## zincblende gallium bismide, +1.6% strain along [001], no Poisson relaxation
PBEsol+D3(BJ) results
remark: doubtful: the k-mesh, or the interpolation on it, may be too coarse
N(E) within ~0.2 eV of E_F: 0.091 states/eV per atom

## Pd4Au3Ag (C2/m), +1.5% biaxial strain in the (100) plane
MACE-MPA-0 (machine-learned potential) results
energy relative to the unstrained structure: 3.273 meV atom⁻¹
average of the two in-plane principal stresses (tension taken as positive): 2.024 GPa

## Al₂CoIr (P4/mmm, no. 123)
DFT (PBEsol) results
V/N: 12 Å³/atom

## GaSe (P-6m2)
DFT-LDA results
m_h* (harmonic average over directions): 0.157 m_e
measured: hole mass 1.1 m_e (epsilon (AB stacking), in the basal plane, 85 K, ARPES)

## h-boron nitride (P6₃/mmc, no. 194), uniaxial [0001] strain of -0.8%
PBE0@PBE results
computed VBM–CBM gap: 5.4 eV
measured: unstrained BN (h-BN, P63/mmc): band gap 6.1 eV

## ordered Hf₀.₅Zr₀.₂₅Ti₀.₂₅O₂ (Pm, no. 6), uniaxial [001] strain of -2.4%
DFT (PBEsol) results
remark: doubtful
m_h* (harmonic average over directions): 1.344 m_e

## ordered HgS₀.₅Se₀.₂₅Te₀.₂₅ (P3m1, no. 156), in the unit cell of Cd₄S₂SeTe
DFT (PBE) results
lowest zone-center optical phonon frequency (negative if imaginary): 13.39 cm-1

## ordered Ge₀.₂₅Si₀.₇₅O₂ (C2, no. 5)
DFT (PBEsol) results
computed VBM–CBM gap: 4.8 eV

## CoGe₃Pd₂Ti₃ (Amm2, no. 38), uniaxial [100] strain of +1%
DFT (PBE) results
lattice parameter a: 3.769 Å
b-axis length: 11.43 Å
cell length c: 6.358 Å
mass density: 7.680 g/cm³
nearest-neighbor distance averaged over all atoms: 2.494 Å
distance from palladium to the closest atom in its first coordination shell: 2.496 Å

## InN₂Y (C2/m, no. 12), uniaxial [100] strain of +2%
HSE06@PBE results
computed VBM–CBM gap: 1.3 eV

## 2H-copper indium oxide (P6₃/mmc, no. 194), (112̄0) in-plane biaxial strain of -1.6%
DFT-LDA results
computed E_g^dir: 0.647 eV

## NiPt (R3̄m, no. 166)
DFT (PBEsol) results
free-carrier plasma energy in the c direction: 6.106 eV
direction-averaged ρλ: 4.913 10⁻¹⁶ Ω m²
in-plane ρλ product: 4.573 10⁻¹⁶ Ω m²
ρλ along the c-axis: 5.768 10⁻¹⁶ Ω m²